formula  space group  theory  V/N [A^3/atom]  measured
iron(III) arsenate  Pnma  r²SCAN+U+rVV10  12  FeAsO4 (P21/c): volume 12.36 Å³/atom (diffraction)
V5O9  C2/c  DFT-r2SCAN  11  V5O9 (P-1): volume 10.09 Å³/atom (diffraction)
BPH  Cm  HSEsol  11  -
pyrite-type PtBi2  Pa-3  r²SCAN+rVV10  26  volume 25.09 Å³/atom (diffraction)
LiMnP3O9  P212121  DFT-r2SCAN  11  -
LiAgAlBS4  I-4  DFT-r2SCAN  18  -
Sn7Nb12O44  P-1  DFT-r2SCAN  12  -
Ca3PoO6  R-3  DFT-r2SCAN  15  -
ScPt2Zn  Fm-3m  DFT-r2SCAN  16  -
AcNb3O9  Pna21  DFT-r2SCAN  12  -
chalcopyrite lithium indium ditelluride  -  r²SCAN+rVV10  33  -
W2Tc3  P42/mnm  DFT-r2SCAN  15  -
GaPO4  P2/c  DFT-HSE06  13  GaPO4 (P3121): volume 12.74 Å³/atom (293 K, diffraction)
Mn4AlSi3N8  P1  DFT-r2SCAN  11  -
Pd20Sb7  R-3  DFT-r2SCAN  17  volume 16.22 Å³/atom (diffraction)
Ac8Pd9Se12  I-42d  DFT-r2SCAN  24  -